Calculated properties

At the rVV10 level, LaCo2Si [R-3m, no. 166] shows an average volume per atom of 17.7 Å^3/atom.
When Ti3Ir (Pm-3n) is measured, the volume is 15.64 Å³/atom (diffraction). At the optPBE-vdW level, Ti3Ir [Cmcm] shows an average volume per atom of 15.8 Å^3/atom.
According to optPBE-vdW, AgIn2PSe2 [I-4m2, no. 119] (-1% equibiaxial strain in (001)) has an average volume per atom of 28.3 Å^3/atom.
Experimentally, unstrained Sn (Fd-3m) has a volume of 34.19 Å³/atom (diffraction). According to r2SCAN, alpha-Sn [Fd-3m] (+1.6% uniaxial strain along [001]) has an average volume per atom of 35.6 Å^3/atom.
According to PET-OMAD-S (machine-learned potential), Na2Li2SrP2 [R-3m, no. 166] has an average volume per atom of 20.5 Å^3/atom.
Experimentally, YSi2 (P6/mmm) has a volume of 17.53 Å³/atom (diffraction). According to SevenNet-0 (machine-learned potential), YSi2 [P6/mmm] has an average volume per atom of 19.3 Å^3/atom.
According to HSEsol, Ni2AgSn [P63/mmc] has an average volume per atom of 14.7 Å^3/atom.
At the BEEF-vdW level, SrMgHfPt2 [I-4m2, no. 119] shows an average volume per atom of 23.2 Å^3/atom.
At the r2SCAN level, Tl3In2Cl2Br3 [Cm, no. 8] (+1.2% equibiaxial strain in (001)) shows an average volume per atom of 35.5 Å^3/atom.
According to MACE-MPA-0 (machine-learned potential), TiNi2Ge [P63/mmc, no. 194] has an average volume per atom of 13.2 Å^3/atom.
According to PET-OMat-S+D3(BJ) (machine-learned potential), AlBNP [Pmc21, no. 26] (-1.5% equibiaxial strain in (100)) has an average volume per atom of 11.2 Å^3/atom.
At the PET-OMAD-S (machine-learned potential) level, In2AlNAs2 [I-4m2] shows an average volume per atom of 21.7 Å^3/atom.
According to r2SCAN+rVV10, PdAl2 [Fm-3m] has an average volume per atom of 17.0 Å^3/atom.
At the MACE-MPA-0 (machine-learned potential) level, Cu5In [P2/m, no. 10] shows an average volume per atom of 13.6 Å^3/atom.
As measured, unstrained NbAs (I41md) has a volume of 17.39 Å³/atom (diffraction). At the LDA level, niobium arsenide (NbAs) [I41md, no. 109] (+1% equibiaxial strain in (110)) shows an average volume per atom of 17.1 Å^3/atom.
At the OFR2 level, SrMg2N2 [P-3m1, no. 164] (under uniaxial strain of +0.75% in the [1-100] direction) shows an average volume per atom of 14.3 Å^3/atom.
At the PBEsol level, LiZrPtIn [F-43m, no. 216] shows an average volume per atom of 16.8 Å^3/atom.
According to HSE06, GaScIn2N4 [Cm, no. 8] (-2% equibiaxial strain in (100)) has an average volume per atom of 11.1 Å^3/atom.
At the r2SCAN level, Ir2SnGeTe8 [P-1, no. 2] shows an average volume per atom of 27.6 Å^3/atom.
According to WC, Mg5ZnO6 [R32, no. 155] (-0.5% equibiaxial strain in (0001)) has an average volume per atom of 11.2 Å^3/atom.
In experiments on NbPd3 (I4/mmm), the volume is 14.90 Å³/atom (diffraction). At the PET-OMat-S (machine-learned potential) level, NbPd3 [P63/mmc, no. 194] shows an average volume per atom of 15.6 Å^3/atom.
In experiments on unstrained MoO3 (Pnma), the volume is 12.69 Å³/atom (diffraction). At the r2SCAN+rVV10 level, MoO3-II [P21/m] (+3% biaxial strain in the (001) plane) shows an average volume per atom of 12.6 Å^3/atom.
At the r2SCAN level, LiOsF6 [R-3, no. 148] shows an average volume per atom of 12.5 Å^3/atom.
According to HSE06, TaMo5 [Cmmm, no. 65] has an average volume per atom of 15.8 Å^3/atom.
At the r2SCAN level, HfSi2GeS8 [Cmm2, no. 35] shows an average volume per atom of 19.3 Å^3/atom.
According to PBEsol, Cs2ThSnS4 [P2/m, no. 10] has an average volume per atom of 30.5 Å^3/atom.
According to PET-OMAD-S (machine-learned potential), NaLiTa2S4 [P-3m1, no. 164] (-1.5% equibiaxial strain in (0001)) has an average volume per atom of 16.0 Å^3/atom.
According to HSE06, Cs2Sn2Cl5I [Amm2, no. 38] has an average volume per atom of 38.5 Å^3/atom.
At the optB88-vdW level, CsCl-type LaIn [Pm-3m] shows an average volume per atom of 30.7 Å^3/atom.
According to rev-vdW-DF2, Ca2IrInN [P4/mmm] has an average volume per atom of 19.9 Å^3/atom.
According to PET-OMat-S (machine-learned potential), Ta2VMnCo2 [C2/m, no. 12] has an average volume per atom of 13.4 Å^3/atom.
At the HSE06 level, Ba2MgIn3 [Cm, no. 8] (-1.5% equibiaxial strain in (001)) shows an average volume per atom of 32.4 Å^3/atom.